Computed values

At the ωB97M-V/SMD//B3LYP-D4 level, the second intermediate in the aqueous cleavage of the Si-As bond of SiH2(OH)-AsH2 (a cluster model of arsenic-doped silicon) by F⁻ (3 further explicit waters, etchant at 1 mol/L, associative path; at this point: with the bond broken and a new group on the center) shows an intrinsic atomic orbital (IAO) charge on the Si center of 1.44 e, an IAO atomic charge on the departing As atom of -0.70 e and a Wiberg bond order of the new Si–F bond of 0.59.
According to r2SCAN+rVV10, wurtzite GaN with Gd on 50% of the cation sites (stress-free, one quasi-random Ga24Gd24N48 cell, single domain) (remark: not checked against measurements) has a piezoelectric stress constant e33 of 2.20 C m⁻², a piezoelectric stress constant e31 of -0.67 C m⁻², a piezoelectric stress constant e15 of -0.12 C m⁻² and a piezoelectric stress constant e31,f of a clamped thin film of -2.14 C m⁻².
At the LDA on rescaled PBEsol geometries level, a (112) slab of NiSi₂ (fluorite structure, unreconstructed, terrace ending in a whole Si-Ni-Si layer, vicinal to (111), lowest-energy edge termination in PBEsol at midway chemical potentials, whose least coordinated atom is Si with 5 neighbours, stoichiometric) (remark: not checked against measurements) shows a vacuum work function of 5.02 eV.
According to harmonic transition-state theory on rev-vdW-DF2, Mo(111): cyclo[CCHCHCHCH]* → cyclo[CCCHCHCH]* + H* (remark: this method missed its lab check on barriers) has a log10(k_1/s⁻¹), forward step, T = 200 °C of 10.8, a log10(k_1/s⁻¹), forward step, T = 300 °C of 11.1, a log10(k_1/s⁻¹), forward step, T = 400 °C of 11.4 and a log10(k_rev/s⁻¹) at 300 °C, per site at unit coverages of 3.3.
According to ωB97M-V//ωB97X-D3(BJ), gaseous VF (name: vanadium monofluoride) (remark: not checked against measurements) has a vertical IP of 7.37 eV, an adiabatic ionization energy (AIE) of 7.32 eV, an E(neutral) − E(anion) with both at the neutral equilibrium geometry of 0.91 eV, an adiabatic electron affinity (AEA) of 0.94 eV and a vertical detachment energy of the anion of 0.96 eV.
At the r2SCAN+rVV10 level, Zn₀.₆₇Mg₀.₃₃O (wurtzite), Y content 12.5% of cation sites, compensating cation vacancies 6.25% of cation sites (zero stress, one Zn₂₃Mg₁₆Y₆O₄₈ special quasirandom structure (SQS), single-domain) (remark: not checked against measurements) shows a piezoelectric stress constant e33 of 1.58 C m⁻², a piezoelectric stress constant e31 of -0.71 C m⁻², a piezoelectric stress constant e15 of -0.65 C m⁻² and a piezoelectric stress constant e31,f of a clamped thin film of -1.60 C m⁻².
At the CCSD(T)//ωB97X-D3(BJ) level, the gas-phase dissociative electron attachment e⁻ + GaH2(NEtMe) → GaH(NEtMe) + H⁻ (remark: not checked against measurements) shows a thermodynamic threshold (T = 0 K) of 2.79 eV.
At the PBEsol (partly with r2SCAN force constants) + T-matrix and Boltzmann transport level, the In_Ga defect in GaP (charge q = 0, n_def = 1×10²⁰ cm⁻³) (remark: the same calculation in r2SCAN missed its lab check) shows a mean phonon-defect scattering rate τ⁻¹ at a frequency of 0.5 THz of 0.0063 ns⁻¹, a mean phonon-defect scattering rate τ⁻¹ at a frequency of 1 THz of 0.15 ns⁻¹, a mean phonon-defect scattering rate τ⁻¹ at a frequency of 1.5 THz of 1.8 ns⁻¹, a mean phonon-defect scattering rate τ⁻¹ at a frequency of 2 THz of 40 ns⁻¹ and a mean phonon-defect scattering rate τ⁻¹ at a frequency of 3 THz of 29 ns⁻¹.
At the HSE06 (relaxed in HSE06) level, interstitial H in amorphous In-Ga-Zn oxide (In:Ga:Zn = 1:3:2) (168-atom sample no. 5) (remark: a learned potential made the glass; not checked against measurements; the RPA puts such levels lower in energy) shows a (+1/-1) transition level below the conduction band minimum (most stable site for each charge state, hydride only for charge -1) of -0.69 eV and an E_C − ε(+1/-1) with each charge state at its lowest-energy site of -0.53 eV.
According to r2SCAN+rVV10, an individual platinum atom on otherwise adsorbate-free germanium (100) with rows of buckled dimers forming a p(2×2) structure (surface reaction allowed) (remark: this method missed its lab check; an atom lies within the surface; it reacts with the surface, and a lower structure may well be missing) has a binding energy relative to the free atom (positive = bound) of 5.15 eV.
At the transition-state theory on r2SCAN+rVV10 with RPBE's prefactor level, a single Ni adatom on Ni(100) (remark: this method missed its lab check on barriers) shows a jump rate per path along the easiest diffusion direction at 25 °C of 0.53 s⁻¹, a jump rate per path along the easiest diffusion direction at 100 °C of 200 s⁻¹, a jump rate per path along the easiest diffusion direction at 250 °C of 170000 s⁻¹ and a jump rate per path along the easiest diffusion direction at 400 °C of 7.4e+06 s⁻¹.
At the r2SCAN level, WSi2 in I4/mmm (C11b structure, under a constant hydrostatic tension of 2 GPa, in tension along [100], other stresses relaxed, stress and strain counted from the hydrostatic state) shows a volumetric strain at a tensile strain of 1% of 0.7 %, a volumetric strain at a tensile strain of 2.5% of 1.6 %, a volumetric strain at a tensile strain of 5% of 3.3 %, a volumetric strain at a tensile strain of 7.5% of 4.9 %, a volumetric strain at a tensile strain of 10% of 6.6 % and a volumetric strain at a tensile strain of 12.5% of 8.1 %.
At the r2SCAN level, the Nᵢ defect in bixbyite In₂O₃ in Ia3̄ (global-minimum configuration found for each charge state) (remark: the supercell may bias an open shell's anisotropy; not checked against measurements) shows a lowest eigenvalue of the elastic dipole tensor in charge state +1, with the Fermi level at the VBM (positive for lattice expansion) of 7.5 eV, an intermediate principal component of the defect elastic dipole in charge state +1, Fermi energy at the valence-band maximum, positive for a defect that expands the host of 10.1 eV and a largest elastic dipole eigenvalue at charge +1, Fermi energy at the valence-band maximum (positive if the lattice expands) of 15.6 eV.
According to rev-vdW-DF2//r2SCAN+rVV10, the reaction H* + H* → H2(g) (recombinative desorption) at neighbouring atoms of two dimers in one row (Si-H and Si-H) on otherwise clean silicon(001)-2×1, strained by +3.0% in-plane (lateral cell area of 2.51 nm²) (remark: not checked against measurements; a bare dimer is flat rather than buckled in some state; on this stretched face a flat dimer may be lower) has an energy of reaction to the separated products of 1.69 eV, an energy of reaction to the adsorbed products (desorption not included) of 1.79 eV and an energy cost of desorbing the gaseous product from the surface of -0.10 eV.
According to PBE0-D3(BJ)//ωB97X-D3(BJ), the gas-phase ion-pair formation e⁻ + InEt2Cl → InEt2⁺ + Cl⁻ + e⁻ (remark: not checked against measurements) has a thermodynamic threshold (T = 0 K) of 6.43 eV.
According to r2SCAN-D4//ωB97X-D3(BJ), the gas-phase dissociation WSCl4 → WSCl3 + Cl (remark: not checked against measurements) has an energy required to break the bond at T = 0 K of 3.12 eV.
According to LAK on r2SCAN geometries, an O atom (bonded to 1 In, 2 Ga and 1 Zn; 3.81 Å from the defect) at an O vacancy holding one H (charge +1; as H on metal; the missing O was bonded to 2 Ga and 2 Zn; nearest metals Zn at 1.6 Å, Zn at 2.2 Å, Ga at 2.3 Å, Ga at 2.6 Å and Ga at 3.5 Å) in amorphous InGaZnO₄ quenched at 3 K/ps (remark: such values missed their lab check; a learned potential made the glass) has a NQCC C_Q for ¹⁷O of -3.04 MHz.
According to rev-vdW-DF2 on r2SCAN+rVV10 geometries, the reaction Si-O + H2 → Si-H + H-O of one molecule with one Si-O bond in B- and P-doped silica glass with B:P:Si = 3:2:14 (simulated as Si₂₈B₆P₄O₇₅) (for cleavage of one 1.61 Å bond selected for a low transition-state energy, where the attacked Si has 4 O neighbors and the departing O has 2 Si neighbors, with an Si–O–Si angle of 149°) (remark: barely checked against measurements; the glass is a bond-switching model; other bonds change too; probably about 0.2 eV too low, to judge by coupled cluster on molecules) has an E(TS) − E(free molecule) − E(empty glass) of 1.72 eV and an energy barrier relative to the most stable pre-reaction complex at the bond of 1.53 eV.
According to LDA, Zn/Si co-substituted GaN in the layered hexagonal phase, kept flat, with cation-site fractions of 16.7% and 16.7%, respectively (fully relaxed, single Ga₃₂Zn₈Si₈N₄₈ SQS) (remark: not checked against measurements) has an a-axis lattice parameter of 3.254 Å and a c lattice parameter of 4.598 Å.
As measured, Li3Pd (Fm-3m) has a = 6.187 Å (diffraction). At the RPBE level, cubic Li₃Pd in Fm3̄m shows an a-axis length of 6.273 Å.
At the LC-ωPBE-D3(BJ)/SMD//B3LYP-D4 with no outer waters and a literature proton hydration energy level, the formation of neutral [Ag(NH₃)(OH)] from [Ag(NH₃)(H₂O)₃]⁺ in aqueous solution with release of H⁺ and 2 H₂O (remark: the same calculation in ωB97M-V/SMD missed its lab check; the method's mean absolute error on like measurements is 4.1 log units) shows an acidity constant pK_a at 25 °C of 9.1.
At the TASK on r2SCAN geometries level, Ga-site-doped GaN (P63mc, [Be]/([Be]+[Ga]) = 6.25%, N_Be = 2.7×10²¹ cm⁻³) (regularly spaced neutral dopants, constrained to the pristine r2SCAN cell, no SO coupling) (remark: not checked against measurements) shows a hole Fermi energy (E_v − E_F) with the acceptors replaced by host atoms and their holes compensated by jellium of 0.273 eV.
According to LAK on r2SCAN geometries, a Zn atom (neighbours O at 1.87, 1.93 and 1.93 Å; nearest metal Ga at 3.13 Å; 2.02 Å from the defect) at an O vacancy holding two H (charge +1; as H2; the missing O was bonded to 1 In, 1 Ga and 1 Zn; nearest metals Ga at 2.0 Å, Zn at 2.0 Å, In at 2.9 Å, Ga at 3.1 Å and Ga at 3.2 Å) in amorphous In-Ga-Zn oxide (In:Ga:Zn = 1:2:1) (remark: a learned potential made the glass; this form is never the stable one in HSE06) has an integrated s spin density within the atom's PAW sphere of 0.016 electrons, an α minus β p-electron population in the atom's PAW sphere of 0.026 electrons and a d-orbital spin population in the atom's PAW sphere of 0.014 electrons.
At the r2SCAN+rVV10 level, wurtzite-type ZnO(0001) after fluorination to 5.6 bridge-bonded F nm⁻² and subsequent adsorption of 0.9 HF nm⁻² (A = 1.08 nm² per surface cell) (remark: a rebuilt layer, which a real surface needn't reach; from a provisional projection; the polar slab has an unscreened field) shows an average ICOHP per intact O–Zn backbond prior to modification, for raised surface O coordinated to 1 added H of -2.05 eV and an average ICOHP of the intact O–Zn back bonds after modification for a lifted surface O atom bonded to 1 added H of -1.73 eV.